First-principles data

Ti3Pt (space group Pm-3n) / SevenNet-l3i5 (machine-learned potential) / cell volume per atom 16.0 A^3/atom; vs measured: volume = 15.91 Å³/atom (diffraction)